Simulation summary

We ran r2SCANh on zinc aluminate spinel and found that its static k value is 8.4. Measurements on ZnAl2O4 (Fd-3m) find a static permittivity of 8.5 (spinel, ceramic, microwave frequency). We ran r2SCAN on rhombohedral YSc(BO3)2 [R-3] and found that its largest eigenvalue of κ_lat (r2SCAN, phonon BTE, T = 300 K) is 9.33 W/m-K. When a (010)-oriented orthorhombic NbIBr2Cl surface [Immm] is calculated with r2SCAN+rVV10, the surface energy per unit area is 0.14 J m⁻². When orthorhombic potassium tetrathioantimonate is calculated with r2SCAN+rVV10, the calculated E_g is 2.67 eV. We ran r2SCAN on gamma''-NbNi3 [I4/mmm] and found that its volume is 12.0 Å^3/atom. Experimentally, NbNi3 (I4/mmm) has a volume of 12.14 Å³/atom (diffraction). When Ag2Al2Te3S [C2] is calculated with r2SCAN+rVV10, the net magnetization is 0.00 μ_B/atom. We ran r2SCAN on the (110) surface of Zr6Co16Ge7 [Fm-3m] and found that its surface energy per unit area is 2.08 J m⁻². We ran r2SCAN+rVV10 on hexagonal LaNbGe3 [P63/mmc] and found that its ratio of the second-largest to the largest principal plasma energy is 0.90, its integrated solar absorptance A_sol of an optically flat surface is 49 %, its visible light transmittance of a film 10 nm thick is 20 %, its −Re(ε)/Im(ε) at a wavelength of 633 nm is 0.00, its reflectance at 633 nm is 51 % and its reflectance difference between polarizations at 633 nm is 3 points. When tetragonal Cu2BeGeS4 [I-4] is calculated with HSE06, the calculated E_g (direct) is 2.45 eV, the calculated E_gap with SO coupling is 2.35 eV, the density is 4.03 g/cm3 and the energy above the convex hull of competing phases is -13 meV/atom. We ran r2SCAN on the (010) surface of Sr2Pt8P [Amm2] and found that its surface energy per unit area is 1.52 J m⁻². When monoclinic MgRuO4 [P21/c] is calculated with r2SCAN, the maximum local moment m_max is 0.86 μ_B, the μ_0M is 0.00 T, the magnitude of the spin polarisation P at the Fermi energy is 0.00 % and the min(E_non-FM) − E_FM is -40 meV per magnetic atom. When hexagonal Hf4Al3 [P6/mmm] is calculated with Ziman's formula (on r2SCAN's electron-phonon coupling, with PBEsol's spin-orbit correction), the relative increase in electron-phonon resistivity with temperature at 300 K in r²SCAN (spin-orbit correction included, if any) is 0.363 % per K.